Task: estimate the rev-vdW-DF2 result for SiTe (Cmc21, No. 36).
Answer: calculated band-gap energy 0.3 eV
As measured, SiTe (amorphous) has an optical gap of 1.24 eV (mobility edge to mobility edge transition, pump-probe reflectivity).

Q: What does DFT-PBEsol give for GaBN2 (P-4m2, No. 115)?
A: The calculated band-gap energy is 3.0 eV.

Task: estimate the N12 result for In3BN3P (P3m1, No. 156) (+1% biaxial strain in the (11-20) plane).
Answer: calculated band-gap energy 0.0 eV

Q: What does GLLB-SC give for Mg2SnSiP4 (I-4, No. 82)?
A: The calculated band-gap energy is 2.9 eV.

Task: estimate the DD-r2SCANH result for Ga2Si2O7 (C2/m, No. 12).
Answer: calculated band-gap energy 7.3 eV

Task: estimate the DFT-HSE06 result for ScWN3 (Pm, No. 6).
Answer: calculated band-gap energy 1.4 eV

Q: What does DFT-HSE06 give for Sc2PbHfO6 (R3, No. 146) (on the lattice of Sc2PbTiO6)?
A: The calculated band-gap energy is 4.4 eV.

Task: estimate the HISS result for ZrTiSe4 (P-1, No. 2) (remark: doubtful: this method may have relaxed the cell to another structure than the given one).
Answer: calculated band-gap energy 1.3 eV

Q: What does DFT-HSE06 give for CuMg3Zn2 (Amm2, No. 38) (on the lattice of AgMg3Zn2)?
A: The calculated band-gap energy is 0.0 eV.

Task: estimate the PBEsol+DMFT result for Ti3Fe6InGa2 (Immm).
Answer: calculated band-gap energy 0.0 eV

Task: estimate the DFT-PBEsol result for AlInWO6 (P312, No. 149) (-2% biaxial strain in the (10-10) plane).
Answer: calculated band-gap energy 2.3 eV

Q: What does DFT-HSE06 give for Cs2SnClBr5 (I4mm)?
A: The calculated band-gap energy is 2.8 eV.

Q: What does DFT-HSE06 give for Mo3Pb (Pm-3n)?
A: The calculated band-gap energy is 0.0 eV.

Q: What does PBEsol+D3(BJ) give for 2H-AgAlO2 (+3% uniaxial strain along [0001], other dimensions held)?
A: The calculated band-gap energy is 1.3 eV.
In the lab, AgAlO2 (Pna21) shows an optical gap of 2.8 eV (give or take 0.1, at an unstated temperature, by diffuse reflectance, on a powder).

Task: estimate the DFT-HSE06 result for Ge3Si4 (R-3m, No. 166).
Answer: calculated band-gap energy 1.1 eV

Q: What does r2SCAN+D3(BJ)-ATM give for Al2SeSCl2 (P-1, No. 2)?
A: The calculated band-gap energy is 4.1 eV.

Task: estimate the rSCAN result for TiMoS2Se2 (P-6m2, No. 187).
Answer: calculated band-gap energy 0.0 eV

Task: estimate the DFT-r2SCAN result for MgPt2Ga (I4/mmm).
Answer: calculated band-gap energy 0.0 eV

Task: estimate the B3PW91 result for CsKAg2O4 (C2, No. 5).
Answer: calculated band-gap energy 3.2 eV

Q: What does HSE03 give for Rb2V2Br5Cl (Amm2, No. 38) (remark: not the ground state)?
A: The calculated band-gap energy is 3.0 eV.

Q: What does HISS give for TaWNi (Ima2, No. 46)?
A: The calculated band-gap energy is 0.0 eV.

Q: What does DFT-r2SCAN give for CdZnSeTe (Cc, No. 9)?
A: The calculated band-gap energy is 1.3 eV.

Task: estimate the LDA (VWN) result for Cs2TeCl4I2 (I4/mmm) (at 4.5 GPa).
Answer: calculated band-gap energy 1.3 eV

Task: estimate the DFT (LDA) result for Cd2SnGeP4 (I-4, No. 82).
Answer: calculated band-gap energy 0.4 eV

Q: What does rev-vdW-DF2 give for TlSbTeO6 (P312, No. 149)?
A: The calculated band-gap energy is 1.8 eV.

Task: estimate the GW (G₀W₀@r2SCAN) result for H (Pa-3, No. 205) (at 1 GPa).
Answer: calculated band-gap energy 14.4 eV
Measurements on H2 (solid, P63/mmc) find an optical gap of 10.9 eV (electronic excitation threshold at zero pressure).

Q: What does DFT-HSE06 give for YbCd2Sb2 (P-3m1, No. 164) (remark: doubtful)?
A: The calculated band-gap energy is 0.6 eV.

Task: estimate the DFT-HSE06 result for SrCa3Te2S2 (Cmmm, No. 65) (-0.75% biaxial strain in the (001) plane).
Answer: calculated band-gap energy 2.7 eV

Task: estimate the DD-RSH-CAM result for In2SiGeO7 (Imma, No. 74).
Answer: calculated band-gap energy 4.7 eV

Task: estimate the DFT-HSE06 result for MgBeGe2AsP3 (P1).
Answer: calculated band-gap energy 1.7 eV

Task: estimate the BEEF-vdW result for AgSc2AsSe2 (I-4m2, No. 119).
Answer: calculated band-gap energy 1.2 eV

Q: What does DFT-HSE06 give for HfScAu8Zn2 (P-1, No. 2) (at 1.5 GPa)?
A: The calculated band-gap energy is 0.0 eV.